Calculated properties

HSEsol gives a (110)-oriented TaRhAl2 surface (P4/mmm) (8.3 Å film) a theoretical E_g of 0.0 eV.
HISS gives a (11-20)-oriented film of BaMoF6 (about 11 Å thick (on the ordered crystal's own axes), with Cl for the outermost F) a theoretical E_g of 1.6 eV.
hybrid DFT (HSE06) predicts that ScFeSi (I4/mmm) has a theoretical E_g of 0.0 eV.
r²SCAN+rVV10 gives a (11-20)-oriented Sc4Cu2ZnAl surface (R-3m) (11.6 Å film) a theoretical E_g of 0.0 eV.
HISS predicts that HfAu4Hg (C2/m) has a theoretical E_g of 0.0 eV.
hybrid DFT (HSE06) predicts that a (11-20)-oriented ZrTaCSn surface (P-3m1) (8.2 Å film) has a theoretical E_g of 0.0 eV.
HSE06+D3 gives a 2D slab of Hf2ZrTiSe8 (P2) (2 layers) a theoretical E_g of 0.8 eV.
hybrid DFT (HSE06) predicts that Mg2Y4MnCrB2 (I4/mmm) has a theoretical E_g of 0.0 eV.
hybrid DFT (HSE06) gives IrIBr2 (C2) a theoretical E_g of 2.5 eV.
EV93 gives Nb5IrRh4 (P4/mmm) a theoretical E_g of 0.0 eV.
MS-PBEl gives Ca2ScCuO6 (Fm-3m) a theoretical E_g of 0.0 eV.
hybrid DFT (HSE06) gives Sc6Zn2Cd3Si (Amm2) a theoretical E_g of 0.0 eV.
HSE12s predicts that wurtzite InAs (P63mc) has a theoretical E_g of 0.5 eV. In experiments on InAs (wurtzite, P63mc), the band gap is 0.48 eV (nanostructure, 10 K, polarized photocurrent spectroscopy).
DFT (r2SCAN) predicts that a (110)-oriented IrCoPtAl surface (P4mm) (7.8 Å film) has a theoretical E_g of 0.0 eV.
HISS gives a (0001)-oriented MgNiO3 surface (R-3) (9.0 Å film) a theoretical E_g of 3.9 eV.
DFT (r2SCAN) predicts that a (010)-oriented CuBiO2 surface (C2/m) (7.2 Å film) has a theoretical E_g of 1.6 eV.
DFT (r2SCAN) predicts that a (001)-oriented rutile VO2 surface (P42/mnm) (4.2 Å film) has a theoretical E_g of 0.3 eV. Experiment gives bulk VO2 (P21/c) a band gap of 0.6 eV.
hybrid DFT (HSE06) gives a (010)-oriented film of Ca6Pt5Ag (about 7 Å thick ({110} on the underlying cubic axes), with Mg for the outermost Ca) a theoretical E_g of 0.0 eV.
hybrid DFT (HSE06) predicts that the (110) surface of ZrNH (F-43m) (8.8 Å film) has a theoretical E_g of 2.3 eV.
HSE12 gives a 2D slab of SnCl2 (C2/m) (2 layers) a theoretical E_g of 3.6 eV. When bulk SnCl2 (Pnma) is measured, the band gap is 3.9 eV (300 K, diffuse reflectance).
DFT (r2SCAN) predicts that Fr3HF2 (P-3m1) has a theoretical E_g of 3.0 eV.
r²SCAN+rVV10 predicts that a (010)-oriented Pd2Ni surface (Immm) (9.2 Å film) has a theoretical E_g of 0.0 eV.
HSE06@PBE predicts that a 2D slab of Ga2SeS (R3m) (3 layers) has a theoretical E_g of 2.2 eV.
r²SCAN+rVV10 predicts that Mg2NiBr6 (C2/m) has a theoretical E_g of 2.0 eV.
hybrid DFT (HSE06) predicts that the (010) surface of ScNiGa2 (Cmcm) (9.5 Å film) has a theoretical E_g of 0.0 eV.
PBEsol+DMFT gives a (001) film of Ta2W3 (about 8 Å thick ({100} on the underlying cubic axes), with Nb for the outermost W) a theoretical E_g of 0.0 eV.
hybrid DFT (HSE06) predicts that a (010)-oriented PdGaF6 surface (P-1) (3.7 Å film) has a theoretical E_g of 0.0 eV.
DFT (r2SCAN) gives the (101) surface of SrGaAlSe4 (P4/nbm) (7.2 Å film) a theoretical E_g of 2.4 eV.
HISS predicts that the (100) surface of AgSnBi (I4mm) (8.4 Å film) has a theoretical E_g of 0.0 eV.
hybrid DFT (HSE06) gives the (010) surface of Ti3C2N (Immm) (10.6 Å film) a theoretical E_g of 0.0 eV.
hybrid DFT (HSE06) predicts that LaAgMo2O8 (I-4) has a theoretical E_g of 4.2 eV.
DFT (LDA) predicts that WB4 (Immm) has a theoretical E_g of 0.0 eV.